Simulation summary

- BaZnP2O7 in P-1: HSEsol V/N 13 A^3/atom; vs experiment: volume 13.01 Å³/atom (diffraction)
- Gd(NO3)(OH)2 in P2_1: GGA-PBE heat of formation -1.5 eV/atom
- Li2EuGeS4 in I-42m: HSE06+D3 V/N 20 A^3/atom
- skutterudite CeRu4P12: SCAN cell length a 8.032 Å; vs experiment: a = 8.038 Å (filled skutterudite)
- BaHgSe2 in Pmc2_1: LDA cell length a 4.309 Å, unit-cell edge length b 14.551 Å, unit-cell edge length c 7.428 Å; vs experiment: a = 4.358, b = 14.881, c = 7.59 Å (153 K, diffraction, on the paper's own axes)
- Ce3Al in P63/mmc: GGA-PBE cell length a 6.702 Å, unit-cell edge length c 5.337 Å; vs experiment: a = 7.05, c = 5.462 Å (α, A3)
- RbAg2SbS4 in P3_221: GGA-PBE calculated minimum direct band gap 0.68 eV
- α-AgGaO2: SCAN elastic stiffness constant C33 460 GPa, elastic stiffness constant C44 15.1 GPa, elastic stiffness constant C66 88.4 GPa
- K2Mo2O7 in P-1: r2SCAN0 (remark: of the electrons alone, at long wavelengths) refraction index 1.71, linear birefringence 0.177
- L21 Co2MnGe: vdW-DF2 V/N 13 A^3/atom
- Ba2BiInSe5 in Cmc2_1: r²SCAN heat of formation -1.4 eV/atom
- Ba2In2Se5 in Pbca: r2SCAN+D4 cell length a 12.296 Å, unit-cell edge length b 13.737 Å, unit-cell edge length c 13.255 Å; vs experiment: a = 12.225, b = 13.657, c = 13.182 Å (diffraction, on the paper's own axes)
- tetragonal Na3PS4 in P-42_1c: B3LYP ω_max(Γ) with LO-TO splitting 553 cm-1
- ZnTe: GGA-PBE heat of formation -0.5 eV/atom; vs experiment: formation enthalpy -119.2 kJ/mol (zincblende, 298 K)
- WCl6 in R-3: r2SCAN+rVV10, corrected for spin-orbit coupling heat of formation -1.1 eV/atom; vs experiment: formation enthalpy -141.9 kcal/mol (298 K)
- permingeatite (Cu3SbSe4): r2SCAN0 calculated minimum direct band gap 1.13 eV; vs experiment: band gap 0.3 eV
- zircon-type YbVO4: r2SCAN, corrected for spin-orbit coupling heat of formation -3.1 eV/atom
- KFeO2 in Pbca: HSE06+D3 (remark: in its own antiferromagnetic order) magnetization M 0.0 Bohr magnetons per atom
- hcp Tc in P6_3/mmc: revPBE+D3 cell length a 2.718 Å, unit-cell edge length c 4.350 Å; vs experiment: a = 2.738, c = 4.394 Å (hcp, A3, 293 K)
- Sm2Ti2O5S2 in I4/mmm, structure from r2SCAN relaxation: LC-ωPBE (remark: 4f levels left out) calculated minimum direct band gap 6.88 eV; vs experiment: band gap 2.13 eV
- Ba2Cu3O4Cl2 in I4/mmm: MS2 P-wave velocity 4.42 km s⁻¹, S-wave velocity VS 2.38 km s⁻¹, Debye temperature θD 272 K
- MnIrSn in F-43m: BEEF-vdW cell length a 6.199 Å; vs experiment: a = 6.182 Å (diffraction)
- zircon-type ErPO4: BLYP (remark: without LO-TO splitting) maximum zone-center phonon frequency (no LO-TO splitting) 993 cm-1; vs experiment: highest zone-centre phonon 1060 cm⁻¹ (single crystal, 295 K, polarised Raman scattering)
- K2Hg3Sn2S8 in Aea2: GGA-PBE calculated VBM–CBM gap 1.4 eV; vs experiment: band gap 2.39 eV (α, orthorhombic)